Calculated properties

Formula; Space group; Case; Method; Remark; Result; experiment
antifluorite K2Se; Fm-3m; on the r2SCAN+rVV10 structure; G0W0 and the Bethe-Salpeter equation, for the lowest exciton, which may be dark or indirect; estimated for the indirect exciton, with the direct one at 3.62 eV; calculated opt. band gap 3.54 eV; -
delafossite CoO2Pd; R-3m; -; LAK; -; "cell length a 2.887 Å; length of lattice vector c 17.994 Å"; a = 2.83, c = 17.73 Å (3R delafossite, 300 K)